Computed values

HSEsol run on gallium monosulfide (R-3m) finished: calculated energy band gap = 2.28 eV; vs experimental value: GaS (3-layer polytype, R-3m): band gap 2.55 eV (film, room-temperature photoluminescence)
HSE06@PBE run on B3 magnesium monosulfide, uniaxial strain ε = +0.75% along [111] finished: calculated energy band gap = 4.42 eV
PBE+D3(BJ) run on WMoSe4 (P-6m2) finished: calculated energy band gap = 0.78 eV; vs experimental value: Mo0.5W0.5Se2 (monolayer, P63/mmc): optical gap 1.57 eV (monolayer, 300 K, photoluminescence)
PBE0 run on zinc-blende GaP (F-43m) finished: calculated energy band gap = 3.09 eV; vs experimental value: band gap 2.35 eV (zincblende, 0 K)
DFT-PBE run on Al3GaAs2N6 (P3m1) finished: calculated energy band gap = 0.00 eV
DFT-PBEsol run on ordered VSe0.5S0.5 (Pmmn), (010) biaxial strain, ε = +1.6% finished: calculated energy band gap = 0.00 eV
DFT-PBEsol run on ordered Ga0.5Al0.5Sb (P3m1) finished: calculated energy band gap = 0.22 eV
HSE06@PBE run on barium metaantimonate (P-31m), (11-20) biaxial strain, ε = -2.4% finished: calculated energy band gap = 4.73 eV
HSE06@PBE run on GaInO3 (R3c), +1.6% (11-20) biaxial strain, out-of-plane dimension fixed finished: calculated energy band gap = 3.03 eV; vs experimental value: unstrained GaInO3 (β-Ga2O3 type, C2/m): band gap 3.3 eV (approximate)
PBE+D3 run on ZnCd4Se4Te (R3m) finished: calculated energy band gap = 0.00 eV
DFT-r2SCAN run on hexagonal nickel monoselenide finished: calculated energy band gap = 0.00 eV
HSE06@PBE run on diarsenic triselenide, 2D form, -1.6% uniaxial strain along the shortest lattice vector finished: calculated energy band gap = 2.05 eV
DFT-PBE run on GeC (Pm), +2% uniaxial strain along [100], other dimensions held finished: calculated energy band gap = 0.00 eV
DFT-r2SCAN run on Al4Cu15 (P4/mmm), (001) biaxial strain, ε = +4.5% finished: calculated energy band gap = 0.00 eV
vdW-DF2 run on hafnium(IV) oxide (P42/nmc), uniaxial strain ε = +1.6% along [100] finished: calculated energy band gap = 4.44 eV; vs experimental value: unstrained HfO2 (amorphous): band gap 5.7 eV (electron energy loss spectroscopy)
LAK run on Ca3SbPO8 (R3m) finished: calculated energy band gap = 4.04 eV